Simulation summary

- Sc8AsP3Sb4 (I4/mmm): GGA-PBEsol average volume per atom 22 Å³ per atom
- SnPb3Se4 (C2/m): r²SCAN+rVV10 average volume per atom 31 Å³ per atom
- orthorhombic GaCd$_2$CuSe$_4$ (Pmn2$_1$): HSE average volume per atom 25 Å³ per atom
- tetragonal CrCs$_4$Te$_4$ (I$\bar{4}$2m): GGA-PBEsol average volume per atom 47 Å³ per atom
- hexagonal BiSbSi$_3$S$_9$ (P6$_3$): r²SCAN average volume per atom 27 Å³ per atom
- trigonal In$_7$Mg$_2$ (P$\bar{3}$1m): r²SCAN+SOC average volume per atom 25 Å³ per atom
- hexagonal Ga$_3$PdAgRhY$_3$ (P$\bar{6}$): HSE average volume per atom 20 Å³ per atom
- tetragonal Zn$_2$HgCdS$_4$ (I$\bar{4}$): vdW-DF-cx average volume per atom 23 Å³ per atom
- Ta6Mo3W2Co (Immm): EAM (force field) average volume per atom 17 Å³ per atom
- trigonal K$_2$RbCs$_3$Sb$_2$ (P3m1): GGA-PBEsol average volume per atom 48 Å³ per atom
- Ni2Si2Tb (I4/mmm): GGA-PBEsol average volume per atom 14 Å³ per atom [experiment: volume = 14.90 Å³/atom (diffraction)]
- ZrPtSSe3 (Pm): r²SCAN+D3(BJ) average volume per atom 22 Å³ per atom
- monoclinic SnCu$_2$BeS$_4$ (C2): PET-MAD-S 1.6 (machine-learned potential) average volume per atom 18 Å³ per atom
- monoclinic Mg$_4$Se$_2$IBr$_3$ (Cm): rVV10 average volume per atom 26 Å³ per atom
- trigonal Bi$_2$Ba$_3$S$_8$ (P$\bar{3}$m1): GGA-PBEsol average volume per atom 28 Å³ per atom
- orthorhombic Pt$_4$Ru$_4$Mo$_4$W$_3$Ta (Immm): r²SCAN average volume per atom 15 Å³ per atom